Calculated properties

[LDA] Ag1 Cu1 (I4_1/amd): density of states within about 0.2 eV of the Fermi level = 0.278 states/eV per atom, mean Fermi velocity = 11.82 10⁵ m/s, elastic constant C11 = 168.8 GPa, elastic constant C12 = 169.5 GPa, elastic constant C13 = 142.9 GPa, elastic constant C33 = 201.1 GPa
[BEEF-vdW] Te4 Zr1 (P4/mcc): volume = 32.8 Å³/atom
[PBEsol] Li1 Na1 Rb2 Se2 (P-4m2): formation energy = -1.12 eV/atom
[PET-OMat-S (machine-learned potential)] K1 S2 Y1 (P-3m1): volume = 26.6 Å³/atom; vs experiment: K1 S2 Y1 (R-3m): volume = 25.54 Å³/atom (293 K, diffraction)
[r2SCAN] C1 Ge2 Si2 Zr1 (Imm2), -1.5% biaxial strain in the (100) plane: lowest optical phonon at the zone centre (negative if imaginary) = 50.23 cm⁻¹
[PBEsol] wurtzite AlN, -1% uniaxial strain along [0001] (remark: without LO-TO splitting): highest zone-center phonon frequency = 719 cm-1; vs experiment: AlN (F-43m): highest zone-centre phonon = 646 cm⁻¹ (film, infrared spectroscopic ellipsometry)
[PET-MAD-S 1.6 (machine-learned potential)] S1 Se1 Sn1 Zn1 (R-3m): elastic constant C44 = 27.37 GPa, Poisson's ratio (Hill average) = 0.349, longitudinal speed of sound in a polycrystal = 4.170 km/s, transverse speed of sound in a polycrystal = 2.006 km/s, elastic Debye temperature = 242.2 K
[PBE0] B1 N1 (Fmm2): theoretical band gap = 5.41 eV; vs experiment: B1 N1 (hexagonal, P63/mmc): band gap = 6.0 eV
[r2SCAN] Al1 B3 Ga2 N2 P4 (Cm): hole mass (harmonic mean over directions) = 0.366 m_e, shear modulus (Hill average) = 101.6 GPa, Young's modulus (Hill average) = 246.5 GPa, Poisson's ratio (Hill average) = 0.213, longitudinal speed of sound in a polycrystal = 8.693 km/s
[PET-MAD-S 1.6 (machine-learned potential)] N2 Nb1 V1 (P-6): bulk modulus = 274 GPa
[PBEsol] Ba2 Cd3 Ge4 Mg1 (C222), -1% biaxial strain in the (001) plane (remark: doubtful): density of states within about 0.2 eV of the Fermi level = 0.367 states/eV per atom
[r2SCAN] Ca3 Cu2 Mg1 (P4/mmm): volume = 25.1 Å³/atom
[r2SCAN+D3(BJ)] CdI2-type HfS2, +2% uniaxial strain along [1-100]: energy relative to the unstrained cell = 3.834 meV/atom, uniaxial stress, positive in tension = 2.857 GPa
[LDA] Ag1 Pt2 Ta1 (Pmm2): density of states within about 0.2 eV of the Fermi level = 0.590 states/eV per atom, mean Fermi velocity = 5.116 10⁵ m/s
[r2SCAN] Cd4 S2 Se1 Te1 (P3m1): formation energy = -0.71 eV/atom
[rev-vdW-DF2] GeCl4 (C2/c), at 3 GPa: lowest optical phonon at the zone centre (negative if imaginary) = 60.44 cm⁻¹
[r2SCAN+SOC] L12 TaRh3 (Pm-3m), -3.6% uniaxial strain along [110], other dimensions held: theoretical band gap = 0.00 eV
[HSE06] In1 K1 S1 (P2_1/m): theoretical smallest direct gap = 1.842 eV
[HSE06] In2 S1 Sn1 (I-42d), +0.75% biaxial strain in the (001) plane: energy relative to the unstrained cell = 0.769 meV/atom, mean in-plane stress, positive in tension = 0.497 GPa
[PBEsol] C3 Ge2 Si1 (Imm2) (remark: doubtful: the gap is so narrow that the bands may be inverted): hole mass (harmonic mean over directions) = 0.308 m_e
[r2SCAN] Ru2InSn (P4/mmm): resistivity from phonons at 300 K (in the basal plane) = 6.224 μΩ cm, resistivity from phonons at 300 K (along c) = 5.763 μΩ cm, electron-phonon coupling constant λ = 0.185, electrons' mean free path at 300 K = 21.90 nm
[r2SCAN] Ag1 In2 Ni1 Pd1 (P3m1), at 12 GPa: phonon-limited resistivity at 300 K = 8.7 μΩ cm
[HISS] La1 Se4 Y1 (C2/m): theoretical band gap = 2.80 eV
[HISS] In4 Lu1 S8 Sc1 (C2/m): density of states within about 0.4 eV of the Fermi level = 0.315 states/eV per atom